Computed values

r2SCAN+rVV10 predicts that rhombohedral Ba₃LaAs₃ [R3c, rhombohedral] has a cell volume per atom of 33.0 Å³/atom.
HSE06 predicts that rhombohedral DyInS₃ [R32, rhombohedral] (remark: 4f levels left out) has a computed energy band gap of 2.23 eV.
r2SCAN+rVV10 gives tetragonal Cs₂PtO₂ [I4/mmm, tetragonal] a cell volume per atom of 26.9 Å³/atom.
r2SCAN+rVV10 predicts that orthorhombic NaBaPd [Cmcm, orthorhombic] (ISPIN = 1) has a formation energy per atom of -0.34 eV atom⁻¹.
r2SCAN+U gives orthorhombic nickel(III) oxide [Fddd, orthorhombic] a magnetic moment of 0.00 Bohr magnetons per atom.
r2SCAN predicts that orthorhombic MnPtZn [Pnma, orthorhombic] has a magnetic moment of 0.00 Bohr magnetons per atom.
r2SCAN gives rhombohedral K₂BiTaO₆ [R3̄m, rhombohedral] a formation energy per atom of -2.07 eV atom⁻¹.
r2SCAN+rVV10 predicts that monoclinic Rb₂PtS₅ [P2₁/m, monoclinic] has a computed energy band gap of 1.14 eV.
r2SCAN+rVV10 gives Li2BaEuSb2 [P-3m1] a cell volume per atom of 28.6 Å³/atom.
r2SCAN predicts that rhombohedral Lu₂Zn₁₇ [R3̄m, rhombohedral] has a bulk modulus B of 98 GPa.
r2SCAN+rVV10 predicts that RbRu2P2 [I4/mmm] has a magnetic moment of 0.00 Bohr magnetons per atom.
r2SCANh gives orthorhombic Na₄SiSe₄ [Pnma, orthorhombic] a cell volume per atom of 26.0 Å³/atom. Experiment gives it a volume of 25.83 Å³/atom (294 K, diffraction).
r2SCAN+U predicts that orthorhombic yttrium chromite [Pnma, orthorhombic] has a mass density of 5.73 g/cm³ and an energy above the lowest-energy combination of other phases of -59 meV/atom. As measured, it has a density of 5.746 g/cm³ (perovskite, from unit-cell volume).
GW (G₀W₀@r2SCAN) gives monoclinic beryllium metaphosphate [P2₁/c, monoclinic] (start: r²SCAN) a computed energy band gap of 10.14 eV.
r2SCAN predicts that tetragonal CsRu₂P₂ [I4/mmm, tetragonal] has a formation energy per atom of -0.75 eV atom⁻¹.
r2SCAN gives tetragonal Rb₃Cr(O₂)₄ [I4̄2m, tetragonal] (remark: the magnetic order is undecided) a maximum local magnetic moment of 1.06 μB, a μ_0M of 0.06 T and an energy of the lowest non-ferromagnetic order relative to the ferromagnetic state of 0.0 meV per magnetic atom.
PBEsol gives Li4Mg3HgAs4 [P-43m] a PBEsol (∂P/∂T)_V at 300 K of 2.48 MPa/K.
r2SCAN gives RbPdAuCl4 [P-1] a mass density of 4.52 g/cm³ and a crystal binding energy relative to isolated atoms of 2.95 eV atom⁻¹.
r2SCAN+U+rVV10 predicts that Be2MnO3 [Cc] has a cell volume per atom of 8.6 Å³/atom.
r2SCAN gives cubic ThRhAs [F4̄3m, cubic] a cell volume per atom of 22.8 Å³/atom.
r2SCAN+rVV10 gives tetragonal Cs₂GdAlTe₄ [I4̄2m, tetragonal] a computed energy band gap of 2.25 eV.
r2SCAN predicts that orthorhombic WNiB [Cmcm, orthorhombic] has a magnetic moment of 0.00 Bohr magnetons per atom.
r2SCAN+rVV10 predicts that trigonal MnBe₂P₂ [P3̄m1, trigonal] has a maximum local magnetic moment of 4.24 μB, a μ_0M of 0.00 T, an abs((N_↑ − N_↓)/(N_↑ + N_↓)) at E_F of 0.0 % and an energy of the lowest non-ferromagnetic order relative to the ferromagnetic state of -58 meV per magnetic atom.
RPBE gives B2 LaMg (compare: elements) a GGA-RPBE atomic volume of 32.39 Å³/atom and a formation energy computed using the RPBE functional of -0.123 eV atom⁻¹. When it is measured, the volume is 31.05 Å³/atom (diffraction) and the formation enthalpy is -24.3 kJ/mol (298 K).
r2SCAN+U predicts that VB3O6 [C2/c] has a computed energy band gap of 1.90 eV.
HSE06 gives rhombohedral Si₂SbAs [R3m, rhombohedral] a computed minimum direct band gap of 1.35 eV.
HSE06 under pressure (with r2SCAN+rVV10's cells and pressures) gives tetragonal CsAuI₃ perovskite [I4/mmm, tetragonal] a change in the lowest direct HSE06 energy gap per unit volumetric strain of 5.05 eV.
r2SCAN gives trirutile Cr₂WO₆ a maximum local magnetic moment of 2.36 μB, a μ_0M of 0.00 T and an energy of the lowest non-ferromagnetic order relative to the ferromagnetic state of -23 meV per magnetic atom. In experiments on it, the ordered moment is 2.1 μB (tetragonal, for Cr, neutron diffraction).
r2SCAN+D4 predicts that (SF2)(SO2F2) [Cmm2] has a magnetic moment of 0.00 Bohr magnetons per atom.
r2SCAN predicts that tetragonal Nb₅SiB₂ [I4/mcm, tetragonal] has a magnetic moment of 0.00 Bohr magnetons per atom.
the Bethe-Salpeter equation (on r2SCAN's bands) predicts that NaH2PO4 [Fdd2] has a BSE binding energy of the lowest singlet exciton of 1.271 eV, a splitting between the lowest singlet and the lowest bright exciton of 0.000 meV, a total oscillator strength f_tot of the first bright exciton of 0.32 per nm³, a f_osc (first bright exciton, optimal polarization) of 1.0 per nm³ and an energy of the lowest singlet exciton relative to the lowest triplet of 239.5 meV.
r2SCAN linear response, mean field gives orthorhombic AgFeSe₂ [Pna2₁, orthorhombic] (transition: Néel) a mean-field T_N from linear-response exchange constants of 1306 K.